Computed values

- monoclinic NbLaO$_4$: PBEsol volume 13.6 Å³ per atom; vs experiment: volume = 13.95 Å³/atom (diffraction)
- HfPdSe4 (space group P2/m), +1.5% biaxial strain in the (100) plane: rev-vdW-DF2 volume 23.0 Å³ per atom
- Cd$_2$RbCsF$_6$ (space group #225), +2% strain applied along the [111] axis: PET-OMat-S (machine-learned potential) volume 18.7 Å³ per atom
- GeSi2 (space group P3m1): RPBE volume 22.3 Å³ per atom
- Fe4Ni (space group Fmmm), +1% biaxial strain in the (001) plane: PET-OMat-S (machine-learned potential) volume 11.6 Å³ per atom
- AlBiTi$_2$O$_6$ (space group #123), under an applied pressure of 2.5 GPa: MACE-MPA-0 (machine-learned potential) volume 12.2 Å³ per atom
- Ni$_2$Co$_4$FeMn (space group #156): PBEsol volume 10.4 Å³ per atom
- GeSi15 (space group Amm2), +1% biaxial strain in the (010) plane: r2SCAN volume 20.6 Å³ per atom
- Ni$_4$Pt$_3$Fe$_5$ (space group #6), (001)-plane biaxial strain: -2.4%: EAM (force field) volume 11.4 Å³ per atom
- Zr$_2$SrPbO$_6$ (space group #25): MACE-MPA-0+D3(BJ) (machine-learned potential) volume 14.8 Å³ per atom
- Sc$_2$PCl (space group #69), under an applied pressure of 3 GPa: PBEsol volume 18.4 Å³ per atom
- Mg2HgZnSe4 (space group Cm): PBEsol volume 25.9 Å³ per atom